Computed values

Rh5Al3 (space group Cmmm), +1% biaxial strain in the (010) plane / HSE12 / calculated bandgap 0.0 eV
Nb3VPt8 (space group Immm) / r²SCAN / calculated bandgap 0.0 eV
W3Cr3C2N4 (space group P3m1), on the lattice of Nb3Cr3C2N4 / PBEsol / calculated bandgap 0.0 eV
HfSnO4 (space group P-4m2), at 6 GPa / r²SCAN / calculated bandgap 2.7 eV
Ca2Ni2O5 (space group P4/mmm), +2.4% biaxial strain in the (110) plane / HSEsol (remark: doubtful) / calculated bandgap 0.8 eV
rock salt rubidium fluoride (space group Fm-3m), -1% uniaxial strain along [001] / GW (G₀W₀@PBE) / calculated bandgap 9.1 eV; vs experimental value: unstrained RbF (Fm-3m): band gap = 10.3 eV
Pd3Ni3Ag2AuSn6 (space group R3), -1% biaxial strain in the (10-10) plane / HSEsol / calculated bandgap 0.0 eV
Sr2UCu2S5 (space group C2/m), +3% uniaxial strain along [001], other dimensions held / HISS / calculated bandgap 1.8 eV